Calculated properties

InCu4Li (F-43m)
functional: r2SCAN meta-GGA
calculated band gap: 0.0 eV

ZnO (I-43d)
functional: HSE06 hybrid DFT
calculated band gap: 2.1 eV
measured: ZnO (wurtzite, P63mc): band gap = 3.2 eV

WSn3O6 (R-3m)
functional: r2SCAN meta-GGA
calculated band gap: 1.8 eV

Nb7Ba9F53 (P1)
functional: HSE06 hybrid DFT
calculated band gap: 5.9 eV

Ba8Sr7PbO32 (P1)
functional: DD-r2SCANH with spin-orbit coupling
calculated band gap: 5.5 eV

Rb15Ag8Tb8CuCl48 (R3m)
functional: r2SCAN+rVV10
remark: 4f levels left out
calculated band gap: 3.2 eV

Hf3N4 (trihafnium tetranitride) (Pbam)
functional: r2SCAN meta-GGA
calculated band gap: 0.6 eV
measured: Hf3N4 (I-43d): band gap = 1.8 eV (at an unstated temperature, by x-ray absorption and emission)

In2ScTl3Se6 (P-3m1)
functional: r2SCAN+rVV10
calculated band gap: 0.5 eV

Ca11KSb6 (I4/mmm)
functional: r2SCAN+rVV10
calculated band gap: 0.1 eV

LaCl2F (I4/m)
functional: r2SCAN+rVV10
calculated band gap: 4.5 eV

Sr2ScNbO6 (P21/c)
functional: G0W0 with spin-orbit coupling
calculated band gap: 5.1 eV

Be4Li4Sb3As (I-42m)
functional: HSE06 hybrid DFT
calculated band gap: 1.7 eV

WScBaRbO6 (F-43m)
functional: r2SCAN meta-GGA
calculated band gap: 2.7 eV

KTi2Si4O12 (C2/m)
functional: r2SCAN meta-GGA
calculated band gap: 0.7 eV

Au2Na4Se (I4/mmm)
functional: HSE06 hybrid DFT
calculated band gap: 0.0 eV

Pr4O5Te (P-3m1)
functional: HSE06 hybrid DFT
remark: 4f levels left out
calculated band gap: 1.7 eV

Sr2Si3O8 (P21/c)
functional: PBE0
calculated band gap: 6.9 eV

Zr2N2Po (Pnma)
functional: r2SCAN+rVV10
calculated band gap: 0.8 eV

Na2InGaTe4 (I-42m)
functional: HSE06 hybrid DFT
calculated band gap: 1.1 eV

V4Ba7O17 (R-3m)
functional: HSE06 hybrid DFT
calculated band gap: 4.7 eV

Ga3Co5As2 (R-3m), spin-restricted
functional: r2SCAN+rVV10
calculated band gap: 0.0 eV

Cs3BP2 (C2/c)
functional: HSEsol
calculated band gap: 2.5 eV

alpha-hafnium molybdate
functional: HSE06 hybrid DFT
calculated band gap: 4.7 eV

W7In8Se15S7 (R3)
functional: HSE06 hybrid DFT
calculated band gap: 1.0 eV

TaAl7InBa16Sb7S40 (Cm)
functional: HSEsol
calculated band gap: 1.6 eV

Hf15CaO31 (P1)
functional: HSE06 hybrid DFT
calculated band gap: 5.3 eV

ReBa2CsO6 (P21/c)
functional: HSE06 hybrid DFT
calculated band gap: 3.5 eV

Zn2CaAsN (Cmcm)
functional: HSE06 hybrid DFT
calculated band gap: 0.6 eV

GaIn3Zn4As4Te4 (P1)
functional: G0W0 with spin-orbit coupling
calculated band gap: 1.2 eV

Nb2SiP3 (P-4m2)
functional: r2SCAN meta-GGA
calculated band gap: 0.0 eV

TcTi7La8Sb8O48 (P312)
functional: r2SCANh
calculated band gap: 3.0 eV

B3As2P (Cmc21), start: r²SCAN
functional: GW (G₀W₀@r2SCAN)
calculated band gap: 1.9 eV